First-principles data

- (001) titanium nitride surface, 6.4 Å film: RPBE (remark: doubtful: it includes the strain energy of another functional's geometry) surface energy γ 0.97 J/m^2
- alpha-quartz silica in P3221, #154: SevenNet-l3i5 (machine-learned potential) mean atomic volume 13.4 Å³ per atom; vs lab value: volume = 12.56 Å³/atom (diffraction)